According to PET-OMAD-S (machine-learned potential), the (0001) facet of D019 Mg$_3$Cd (12.7 Å thick layer) has a surface energy of 0.6 J/m².

According to PBEsol, the (11-20) surface of delafossite LaCuO2 [R-3m] (9.5 Å film) has a surface energy of 0.8 J/m².

At the PBE level, a neutral Bi-on-Lu antisite in LuBi2O4Cl [P4/mmm] (32-atom cell) shows a calculated widest gap near the Fermi level of 1.332 eV and a calculated gap between filled and empty levels of 1.332 eV.

At the PBE level, the neutral cobalt self-interstitial (Co$_{i}$) in CoCuSi$_4$ [#166] (24-atom host supercell, chemical potentials taken from the elemental phases) shows a defect formation energy of -0.5 eV.

According to PW91, Hf$_5$Si$_3$ [#193] has a density of states within about 0.4 eV of the Fermi level of 0.490 states/eV per atom.

At the vdW-DF-cx level, V$_2$TaMoC$_4$ [#12] shows a density of states within about 0.2 eV of the Fermi level of 0.452 states/eV per atom.

According to PET-OMAD-S (machine-learned potential), CsKGe$_2$I$_6$ [#160] has a volume of 41 Å³ per atom.

According to PBEsol, Sn substituting for Sb in Al3InSb4 [P-43m] (1 in 16) has a lattice constant a of 6.253 Å, a mean distance from the doped site to its 4 nearest neighbours of 2.673 Å and a change in volume per atom of 0.046 %.

At the PBE+D3(BJ) level, a sheet of Bi$_4$Se$_3$Te$_3$ [#10] (layer number N = 1) shows an electron affinity of 4.6 eV.

According to LAK, the (110) facet of rock salt lithium chloride [#225] (19.7 Å thick layer) (remark: doubtful: it includes the strain energy of another functional's geometry) has a surface energy of 0.4 J/m².

According to PBEsol, silicon on the gallium site (SiGa) (site 2 of 4) in Ga$_4$AlN$_5$ [#160] (substituted fraction x = 1/16) has a calculated widest gap near the Fermi level of 1.888 eV and a calculated gap between filled and empty levels of 0.000 eV. Experiment gives Al0.2Ga0.8N (alloy, P63mc) an optical gap of 3.88 eV (film, n-type, on sapphire, from transmission cut-off near 320 nm, nominal composition, optical transmission).

According to PBEsol, AgBr [F-43m] has a lattice constant a of 6.138 Å, a density of 5.394 g/cm³, a mean distance to the nearest neighbour of 2.658 Å and a mean distance from Ag to its 4 nearest neighbours of 2.658 Å. Experiment gives AgBr (Fm-3m) a density of 6.47 g/cm³ (single crystal, 293 K).

According to r²SCAN, the (010) surface of CuAl3 [R-3m] (7.0 Å film) (remark: doubtful: it includes the strain energy of another functional's geometry) has a surface energy of 1.1 J/m².

At the MS2 level, a (100) film of SrAl$_4$ (film thickness ~9 Å) (remark: doubtful) shows a density of states within about 0.2 eV of the Fermi level of 0.373 states/eV per atom.

According to PBEsol, niobium [#229] has a volume of 17 Å³ per atom. In experiments on Nb (Im-3m), the volume is 18.07 Å³/atom (diffraction).

According to r²SCAN, the (11$\bar{2}$0) facet of alpha-sodium aluminate [#166] (5.7 Å thick layer) has an ionization potential of 5.9 eV.

According to PBEsol, the (001) surface of BaHgPb [C2/m] (6.1 Å film) has a mean distance to the nearest neighbour of 3.191 Å, a distance between the film's outermost nuclei of 3.739 Å and a shortest distance between two atoms of 3.036 Å.

According to r²SCAN, a neutral zinc vacancy defect (VZn) (site 1 of 3) in Mg$_3$Zn$_3$Se$_5$O [#146] (24-atom host supercell) has a largest spin moment on one atom of 0.336 μB.

According to MACE-MPA-0+D3(BJ) (machine-learned potential), zinc on the indium site (ZnIn) (4-fold site) in In$_2$GaAlO$_6$ [#8] (substituted fraction x = 1/6) has a substitution energy of 0.7 eV.

According to SCAN, the (112̄0) face of NaCsCl₂ [R3̄m] (4.4 Å thick layer) (remark: doubtful: it includes the strain energy of another functional's geometry) has a surface energy of 0.1 J/m².

According to PET-OMAD-S (machine-learned potential), Sn substituting for Al in Zr4CdAlC2 [P-6m2] (under -0.75% of biaxial strain in the (0001) plane, 1 in 4) has a substitution energy of -0.9 eV.

According to PBE+D3(BJ), Cl substituting for Se in HfSnS3Se [P3m1] (1 in 4) has a lattice constant a of 3.642 Å, a lattice constant c of 11.71 Å, a mean distance from the doped site to its 3 nearest neighbours of 2.648 Å and a change in volume per atom of -1.027 %.

According to PBEsol+D3, the (010) surface of orthorhombic BaCl2 [Pnma] (9.4 Å film) (remark: doubtful: it includes the strain energy of another functional's geometry) has a surface energy of 0.4 J/m².

At the HSE06@PBE level, the (110) facet of zinc blende hafnium carbide (7.1 Å thick layer) shows an ionization potential of 3.7 eV.

At the r²SCAN level, a neutral Pt vacancy in YPtGa3 [I-4m2] (25-atom cell) shows a density of states within about 0.4 eV of the Fermi level of 0.363 states/eV per atom.

According to r²SCAN, fergusonite LaNbO4 [C2/c] has a bulk modulus of 102 GPa. In the lab, it shows a bulk modulus of 111 GPa.

At the LDA level, NaCl-type holmium nitride shows a calculated band gap of 0.0 eV. As measured, HoN (Fm-3m) has a smallest direct gap of 1.48 eV (film, optical spectroscopy).

According to PBE, Bi substituting for Te (next to 2 Mn and 2 Zn) in MnZn2Te3 [Cm] (1 in 18) has a substitution energy of 1.9 eV.

At the PBE level, a neutral indium vacancy defect (VIn) in spinel cadmium indate [#227] (28-atom host supercell) shows a net spin moment of the cell of 2.999 μB and a largest spin moment on one atom of 0.377 μB.

At the LDA level, a neutral calcium vacancy defect (VCa) in calcium carbide [#139] (48-atom supercell, Ca-rich conditions) (remark: doubtful: it includes the strain energy of another functional's geometry) shows a defect formation energy of 8.6 eV.

At the r²SCAN level, a neutral oxygen-site vacancy (3-fold site) in MgGeTi₂O₆ [R3] (40-atom cell, μi = μi(pure element)) (remark: doubtful: it includes the strain energy of another functional's geometry) shows a defect formation energy of 5.0 eV.

At the PBEsol level, the (010) facet of Na$_2$AgIn$_3$S$_6$ [#12] (5.7 Å thick layer) shows a calculated smallest direct gap of 0.544 eV.